Calculated properties

triclinic SbAsP2Se6 in P1 | r2SCAN+rVV10 | formation energy: -0.1 eV atom⁻¹
tetragonal Mg3TiCu2 in P4/nmm | r²SCAN | ρ: 4.05 g/cm³ | decomposition energy ΔEd (compound minus competing phases): 30 meV atom⁻¹ | E_coh per atom: 3.00 eV atom⁻¹ | DOS at the Fermi level: 0.36 per eV per atom
triclinic LiCuNbBr7 in P1 | r2SCAN+rVV10 | formation energy: -1.0 eV atom⁻¹
trigonal CoTeCl in P3m1 | r2SCAN+rVV10 | formation energy: -0.5 eV atom⁻¹
orthorhombic NbTeSe in Pmmn | r2SCAN+D4 | volume: 25 Å³ per atom
tetragonal sodium sulphate in I-42m | HSE06 | theoretical minimum direct band gap: 6.79 eV | ρ: 2.08 g/cm³ | decomposition energy ΔEd (compound minus competing phases): 15 meV atom⁻¹ [observed: Na2SO4 (thenardite, Fddd): density = 2.664 g/cm³]
tetragonal Ti2PtAu in I4/mmm | r²SCAN | maximum local magnetic moment: 0.74 μB | net magnetization: 0.00 T | magnitude of the spin polarisation of the Fermi-level density of states: 0.0 % | min(E_non-FM) − EFM: -11 meV per magnetic atom
tetragonal Ba2Hf3O8 in P-4m2 | r2SCANh | theoretical minimum direct band gap: 5.00 eV | ρ: 8.37 g/cm³ | decomposition energy ΔEd (compound minus competing phases): 30 meV atom⁻¹
hexagonal TaMnP in P-62m | r²SCAN | formation energy: -0.7 eV atom⁻¹
hexagonal NaAg3In2 in P6mm | r²SCAN | volume: 22 Å³ per atom
orthorhombic LiScSiO4 in Pmn21 | DD-r2SCANH | theoretical Eg: 6.5 eV
Ba2MnOF5 in Cmmm | r2SCAN+U (remark: the magnetic order is undecided) | maximum local magnetic moment: 3.30 μB | net magnetization: 0.35 T | min(E_non-FM) − EFM: 0.0 meV per magnetic atom
brookite TiO2 in Pbca | r²SCAN | formation energy: -3.3 eV atom⁻¹ [observed: formation enthalpy = -941.8 kJ/mol, or -3.254 eV/atom (brookite, 298 K)]
hexagonal ScMnSi in P-62m | PBE | volume: 16 Å³ per atom
orthorhombic chlorine cyanide in Pmmn | r2SCAN+rVV10 | volume: 19 Å³ per atom [observed: volume = 21.63 Å³/atom (diffraction)]
orthorhombic Cr5O12 in Fmm2 | r2SCAN+rVV10 | formation energy: -1.9 eV atom⁻¹ [observed: Cr5O12 (Pbcn): formation enthalpy = -2935.1 kJ/mol (298 K)]
cubic perovskite strontium manganite | r2SCAN+U+rVV10 fit to orders | spin-wave bandwidth from exchange constants fitted to magnetic orderings: 43 meV | Curie–Weiss temperature ΘCW from exchange parameters fitted to magnetic orderings: -369 K | spin-wave velocity vsw from exchange constants fitted to different magnetic orders: 13.9 km s⁻¹
tetragonal Sc4SiSb2 in I4/mcm | PBE | volume: 23 Å³ per atom
orthorhombic CoICl in Pna21 | r²SCAN | total magnetic moment per atom: 0.0 μB/atom
α-gallium orthophosphate in P3121 | evGW0 from r2SCAN | minimum direct band gap (evGW0): 8.85 eV [observed: band gap = 7.1 eV]
cubic Ti6ZnGa in Fm-3m | a learned potential, which relaxed it where DFT didn't | MLFF-relaxed volume: 16.26 Å³ per atom | MLFF formation energy at the MLFF-optimized geometry: -0.198 eV atom⁻¹ | energy above hull (E_hull) from relaxation with only a machine learning interatomic potential: 25 meV atom⁻¹
orthorhombic Zr2Mn2InGa in Cmcm | r²SCAN | volume: 18 Å³ per atom
gallium(III) nitride | r2SCANh | theoretical minimum direct band gap: 3.13 eV | ρ: 6.16 g/cm³ | decomposition energy ΔEd (compound minus competing phases): -668 meV atom⁻¹ [observed: band gap = 3.4 eV (2H), density = 6.095 g/cm³]
triclinic Fe2O(CO3)2 in P-1 | PBE | formation energy: -1.3 eV atom⁻¹